- orthorhombic Al3PAs2 [Imm2]: GGA-PBE lowest optical phonon frequency at Γ (imaginary shown as negative) 96.45 1/cm, mean electronic dielectric constant ε∞ 9.008, static refractive index n(0) averaged over directions 3.001
- AgScSe2 [I41/amd]: RPBE calculated band gap Eg 0.3 eV
- monoclinic NbScY2O7 [Cm], +2.4% biaxial strain in the (010) plane: GGA-PBE energy difference ΔE with respect to the unstrained lattice 8.778 meV/atom, mean in-plane normal stress in the tension-positive convention 3.765 GPa
- monoclinic Ga3In5Se5S3 [Pm], +3% biaxial strain in the (001) plane: r²SCAN+rVV10 calculated minimum direct band gap 0.509 eV
- orthorhombic TiMnO2Br2 [Pmm2], +2% uniaxial strain along [100], other dimensions held: rev-vdW-DF2 largest local magnetic moment (spin contribution) 4.314 Bohr magnetons, energy difference ΔE with respect to the unstrained lattice 2.832 meV/atom, uniaxial normal stress (compression negative) 2.564 GPa
- WTi3Se2Te6 [P3m1]: PET-OMat-S (machine-learned potential) (remark: doubtful: it includes the strain energy of another functional's geometry) ΔHf -0.6 eV atom⁻¹
- rhombohedral ordered In0.2Al0.8P [R3m], +0.5% uniaxial strain along [0001]: GGA-PBE directionally averaged hole effective mass (harmonic mean) 0.385 m_0
- GaAl2N3 [P3m1], +0.5% biaxial strain in the (0001) plane: GGA-PBE calculated band gap Eg 3.0 eV [lab value: GaAl2N3 (alloy, P63mc): band gap = 4.87 eV (film, optical transmittance and reflectance)]
- monoclinic ordered Ge0.25Si0.75O2 [C2]: rigid-ion Morse (force field) cell volume per atom 14 Å^3/atom
- trigonal Ga3InSe2S2 [P3m1], +3% biaxial strain in the (0001) plane: DFT-LDA cell volume per atom 24 Å^3/atom
- matlockite-type BaFCl [P4/nmm]: GGA-PBEsol static relative permittivity 9
- hcp Ag [P63/mmc]: PET-OMat-S (machine-learned potential) (remark: without LO-TO splitting) maximum zone-center phonon frequency (no LO-TO splitting) 158 1/cm
- Fe3GaC [Pm-3m]: PET-OMat-S (machine-learned potential) ΔHf -0.1 eV atom⁻¹
- rhombohedral ordered GaAs0.4Sb0.6 [R3m]: r²SCAN+D4 calculated band gap Eg 0.0 eV
- orthorhombic ZnPt3O6 [Cmmm], +1.5% uniaxial strain along [100], other dimensions held: GGA-PBEsol (remark: doubtful: the gap is so narrow that the bands may be inverted) directionally averaged hole effective mass (harmonic mean) 0.887 m_0
- monoclinic CuAu2Co [C2/m], at 12 GPa: GGA-PBE magnetic moment 0.4 μB per atom
- orthorhombic TiZrPb2S6 [Amm2]: GGA-PBEsol directionally averaged hole effective mass (harmonic mean) 0.596 m_0
- rhombohedral Zr5CN4 [R-3m]: DFT-LDA cell volume per atom 12 Å^3/atom
- hexagonal CoNbB [P-62m]: DFT-LDA (remark: doubtful) largest local magnetic moment (spin contribution) 0.011 Bohr magnetons
- orthorhombic EuBa3Si8 [Cmmm]: GGA-PBEsol volumetric mass density 4.669 g cm⁻³, mean nearest-neighbor separation 2.681 Å, lattice constant a 8.302 Å, unit-cell edge length b 9.640 Å, unit-cell edge length c 7.009 Å, mean bond length between the Eu site and its 12 nearest neighbours 3.349 Å
- tetragonal Na2K2PBr [P4mm]: HSE06@PBE calculated band gap Eg 0.9 eV
- TiCrO3 [R32]: SevenNet-l3i5 (machine-learned potential) lowest optical phonon frequency at Γ (imaginary shown as negative) -81.70 1/cm
- monoclinic NaSi (sodium silicide) [C2/c]: r²SCAN (remark: doubtful: it includes the strain energy of another functional's geometry) ΔHf -0.1 eV atom⁻¹
- tetragonal Pd2CeSi2 [I4/mmm]: PBE+U largest local magnetic moment (spin contribution) 0.003 Bohr magnetons [lab value: ordered moment = 0.7 μB (for Ce)]
- orthorhombic Nb5Hf3N8 [Fmm2]: MACE-MPA-0 (machine-learned potential) cell volume per atom 11 Å^3/atom
- γ-dicalcium silicate, -1.2% biaxial strain in the (010) plane: GGA-PBEsol energy difference ΔE with respect to the unstrained lattice 2.266 meV/atom, mean in-plane normal stress in the tension-positive convention -1.982 GPa
- WMoS4 [R3m], -1.2% biaxial strain in the (0001) plane: GFN1-xTB (tight binding) (remark: doubtful: it relaxed to a cell whose proportions differ from the given one's by over 8%) cell volume per atom 17 Å^3/atom
- tetragonal BaSrTi2O6 (BST50) [I4mm], +4.5% uniaxial strain along [100]: GGA-PBEsol lowest optical phonon frequency at Γ (imaginary shown as negative) -226.5 1/cm, mean electronic dielectric constant ε∞ 6.567, static refractive index n(0) averaged over directions 2.563 [lab value: Ba0.5Sr0.5TiO3 (alloy, Pm-3m): electronic permittivity = 5.48 (298 K, square of refractive index, film deposited at 50% OMR, refractive index squared), refractive index = 2.45 (film, at 470 nm, 298 K)]
- trigonal Zn5MnO6 [P3m1], +3% uniaxial strain along [11-20]: PET-OMat-S (machine-learned potential) cell volume per atom 13 Å^3/atom
- trigonal ordered Hf0.25Zr0.75N [P-3m1], P-3m1 order with 25% unlike pairs: PET-OMAD-S (machine-learned potential) ΔHf -1.9 eV atom⁻¹
- orthorhombic ordered W0.75Mo0.25S2 [Pmm2], -3.6% biaxial strain in the (010) plane, other dimensions held: GW (G0W0 from PBE) calculated minimum direct band gap 1.546 eV [lab value: W0.75Mo0.25S2 (alloy, P63/mmc): band gap = 2.27 eV (1 layer, 300 K, scanning tunnelling spectroscopy)]
- tetragonal RhCoLiF6 [P42nm]: r²SCAN largest local magnetic moment (spin contribution) 2.760 Bohr magnetons